ordered In$_{0.5}$Ga$_{0.5}$N [P$\bar{4}$m2], +2.4% uniaxial strain along [001] by DFT (PBEsol) => theoretical minimum direct energy gap 0.221 eV [observed: In0.5Ga0.5N (alloy, wurtzite, P63mc): band gap = 1.75 eV (film, 295 K, optical absorption)]
ordered AlP$_{0.75}$As$_{0.25}$ [P$\bar{4}$m2] by r2SCAN meta-GGA => theoretical minimum direct energy gap 1.837 eV
wurtzite cadmium sulfide [P6$_{3}$mc] by AM05 => theoretical minimum direct energy gap 1.106 eV [observed: band gap = 2.5 eV (wurtzite)]
zinc-blende boron phosphide [F$\bar{4}$3m], +2% uniaxial strain along [111], other dimensions held by GLLB-SC => theoretical minimum direct energy gap 3.758 eV [observed: BP (F-43m): smallest direct gap = 4.25 eV (film, photo- and electroreflectance)]
lithium oxide [Fm$\bar{3}$m], at 10 GPa by PBE0@PBE => theoretical minimum direct energy gap 8.616 eV
sphalerite (zinc sulfide) by B3LYP => theoretical minimum direct energy gap 3.626 eV [observed: band gap = 3.67 eV (zinc-blende, 298 K, direct, optical absorption)]
sodium hexafluoroantimonate [Fm$\bar{3}$m] by r2SCAN meta-GGA => theoretical minimum direct energy gap 6.106 eV
scheelite-type barium tungstate by HSE06@PBE => theoretical minimum direct energy gap 6.503 eV